{"compound": "HAlO2", "system": "ultrathin sheet", "method": "GGA-PBEsol", "valence band maximum below the vacuum level [eV]": 5.73}
{"compound": "In2Ba3O5F2", "space_group": "I4/mmm", "system": "Pb on the In site, 1 in 4", "method": "GGA-PBEsol", "a-axis length [Å]": 4.246, "lattice parameter c [Å]": 22.74, "mean dopant–neighbour distance over the 5 closest atoms [Å]": 2.202, "relative variation of the volume per atom [%]": 3.783}
{"compound": "ScRh3B", "space_group": "Pm-3m", "method": "GGA-PBE", "electronic DOS in a window of about ±0.4 eV centered on the Fermi energy [states/eV per atom]": 0.545}
{"compound": "CoF2 (cobalt fluoride)", "space_group": "P42/mnm", "method": "GGA-PBEsol", "a-axis length [Å]": 4.606, "lattice parameter c [Å]": 3.181, "crystal density [g cm⁻³]": 4.769, "average nearest-neighbor distance [Å]": 1.974, "shortest nearest-neighbor distance [Å]": 1.974, "expt.": "a = 4.695, c = 3.177 Å (diffraction), density 4.5 g/cm³"}
{"compound": "AlCu6Ir", "space_group": "R-3m", "system": "Cd on the Al site, 1 in 4", "method": "LDA", "a-axis length [Å]": 4.061, "lattice parameter c [Å]": 20.02, "mean dopant–neighbour distance over the 8 closest atoms [Å]": 2.552, "relative variation of the volume per atom [%]": 1.303}
{"compound": "WC-type molybdenum mononitride", "space_group": "P-6m2", "system": "(11-20) facet, 5.7 Å film", "method": "GGA-PBE", "average nearest-neighbor distance [Å]": 2.091, "geometric slab thickness excluding atomic radii [Å]": 4.155, "shortest nearest-neighbor distance [Å]": 2.060}
{"compound": "HfZr3O8", "space_group": "Immm", "system": "(010) surface, 6.9 Å film", "method": "r²SCAN", "EA [eV]": 3.27}
{"compound": "InGaTe2", "system": "Zn substituting for Ga in a sheet, 1 in 9", "method": "GGA-PBE", "energy of substitution [eV]": 0.54}
{"compound": "MoTiS4", "space_group": "P-6m2", "system": "vanadium on the Mo site, 1 in 4", "method": "GGA-PBE", "electronic DOS in a window of about ±0.4 eV centered on the Fermi energy [states/eV per atom]": 0.350}
{"compound": "Cd4TeSSe2", "space_group": "Cm", "method": "r²SCAN", "volume per atom [Å3/atom]": 29.5}
{"compound": "Al2CuCo", "space_group": "P4/mmm", "system": "(110) facet, 12.2 Å film", "method": "GGA-PBE", "average nearest-neighbor distance [Å]": 2.474, "geometric slab thickness excluding atomic radii [Å]": 10.36, "shortest nearest-neighbor distance [Å]": 2.389}
{"compound": "SiSn", "space_group": "R3m", "system": "P substituting for Si (next to 4 Sn), 25% P", "method": "GGA-PBEsol", "electronic DOS in a window of about ±0.4 eV centered on the Fermi energy [states/eV per atom]": 0.230}
{"compound": "HfTiSi4", "space_group": "Amm2", "system": "(010) surface, 7.2 Å film", "method": "PET-OMat-S (machine-learned potential)", "surface formation energy [J m⁻²]": 1.84}
{"compound": "GaAl3B2N6", "space_group": "Cm", "system": "Zn substituting for Al (site 3 of 3), 1 in 9", "method": "GGA-PBE", "calculated largest spacing between adjacent energy levels near the Fermi level [eV]": 3.915, "calculated HOMO-LUMO gap [eV]": 0.000}
{"compound": "HgZn2Cd2MgO6", "space_group": "Cm", "method": "SevenNet-l3i5 (machine-learned potential)", "formation enthalpy [eV atom⁻¹]": -1.25}
{"compound": "akimotoite (magnesium metasilicate)", "space_group": "R-3", "method": "r²SCAN", "volume per atom [Å3/atom]": 8.7, "expt.": "volume 8.75 Å³/atom (diffraction)"}
{"compound": "CoNiCu", "space_group": "P3m1", "system": "Mn substituting for Cu, 25% Mn", "method": "revPBE", "electronic DOS in a window of about ±0.4 eV centered on the Fermi energy [states/eV per atom]": 1.039, "spin polarization around the Fermi energy [%]": -54.84, "net spin magnetic moment per cell [μ_B]": 12.15, "largest atomic spin magnetic moment [μ_B]": 3.132}
{"compound": "Sn2Si2SO7", "space_group": "Cm", "method": "GGA-PBE", "average electron effective mass [mₑ]": 0.32}
{"compound": "MoTe2", "space_group": "Pa-3", "system": "(001) surface, 10.1 Å film", "method": "GGA-PBE", "remark": "doubtful: the cells may differ in a second way, such as a distortion that only some of them made, so their differences needn't come from the stated change", "surface formation energy [J m⁻²]": 0.29}
{"compound": "AlB2P3", "space_group": "Cmc21", "system": "(110) surface, 5.2 Å film", "method": "GGA-PBE", "surface formation energy [J m⁻²]": 1.13}
{"compound": "CuBaP", "space_group": "P63/mmc", "system": "(11-20) facet, 8.2 Å film", "method": "LDA", "EA [eV]": 2.84}
{"compound": "CuPt-ordered Ga2PAs", "space_group": "R3m", "system": "(11-20) surface, 6.0 Å film", "method": "GGA-PBE", "valence band maximum below the vacuum level [eV]": 5.19}
{"compound": "1T-tantalum diselenide", "system": "ultrathin sheet, 2 layers", "method": "optB88-vdW", "electronic DOS in a window of about ±0.2 eV centered on the Fermi energy [states/eV per atom]": 0.587}
{"compound": "SnS2 (tin(IV) sulfide)", "space_group": "Fd-3m", "method": "GGA-PBEsol", "volume per atom [Å3/atom]": 23.1}
{"compound": "SiO2 (silicon dioxide)", "space_group": "P6322", "system": "As on the O site (site 2 of 2), 1 in 24", "method": "GGA-PBE", "calculated largest spacing between adjacent energy levels near the Fermi level [eV]": 2.284, "calculated HOMO-LUMO gap [eV]": 0.000, "expt.": "undoped SiO2 (amorphous, fused silica): band gap 9.0 eV (298 K)"}
{"compound": "BiSbAs2O8", "space_group": "Pm", "method": "GGA-PBEsol", "volume per atom [Å3/atom]": 14.7}
{"compound": "GaAlN2", "space_group": "P4/mmm", "system": "(110) surface, 18.6 Å film", "method": "LDA", "remark": "doubtful: it includes the strain energy of another functional's geometry", "surface formation energy [J m⁻²]": 1.55}
{"compound": "MgCdTe2", "space_group": "I-42d", "system": "(110) surface, 4.6 Å film", "method": "PBE0@PBE", "EA [eV]": 2.67}
{"compound": "β-GaCo", "system": "(110) facet, 6.1 Å film", "method": "PET-OMat-S (machine-learned potential)", "surface formation energy [J m⁻²]": 1.37}
{"compound": "OsSe2", "space_group": "Pa-3", "method": "GGA-PBEsol", "a-axis length [Å]": 5.943, "expt.": "a = 5.94 Å (C2 (pyrite type), diffraction)"}
{"compound": "WNbSi4", "space_group": "Cmmm", "system": "(010) facet, 12.1 Å film", "method": "GGA-PBE", "electronic DOS in a window of about ±0.2 eV centered on the Fermi energy [states/eV per atom]": 0.444}
{"compound": "NiPtGe2", "space_group": "Pmn21", "system": "(100) facet, 5.4 Å film", "method": "GGA-PBEsol", "surface formation energy [J m⁻²]": 1.52}